DFT results

We ran PET-MAD-S 1.6 (machine-learned potential) on BaCuSbSe3 [P21/m] and found that its V/N is 28 Å³/atom.
When MgIn8 [I4/mmm] is calculated with PBEsol+D3(BJ), the V/N is 24 Å³/atom.
When monoclinic CaOBr [C2/m] is calculated with MACE-MPA-0+D3(BJ) (machine-learned potential), the V/N is 22 Å³/atom.
We ran hybrid DFT (HSE06) on Na2SnGeTe4 [Fmm2] and found that its V/N is 37 Å³/atom.
When Ag5Sn [C2] (-3% biaxial strain in the (100) plane) is calculated with DFT (LDA), the V/N is 17 Å³/atom.
When trigonal ordered Sc0.5Al0.5N [P3m1] is calculated with DFT-PBEsol, the V/N is 12 Å³/atom.
We ran hybrid DFT (HSE06) on trigonal HgSnSe [P3m1] and found that its V/N is 30 Å³/atom.
We ran DFT (r2SCAN) on hexagonal NaLuO2 [P63/mmc] (-2% uniaxial strain parallel to [1-100]) and found that its V/N is 13 Å³/atom.
We ran vdW-DF3-opt2 on NbCu [P2/m] and found that its V/N is 15 Å³/atom.
When cubic Sc3Ge [Pm-3m] is calculated with mBEEF, the V/N is 20 Å³/atom.
We ran PET-MAD-S 1.6+D3(BJ) (machine-learned potential) on trigonal MoBr6 [P-31m] and found that its V/N is 29 Å³/atom.
When tetragonal PtS [P42/m] is calculated with r2SCAN+rVV10, the V/N is 17 Å³/atom. In the lab, PtS (P42/mmc) shows a volume of 18.36 Å³/atom (diffraction).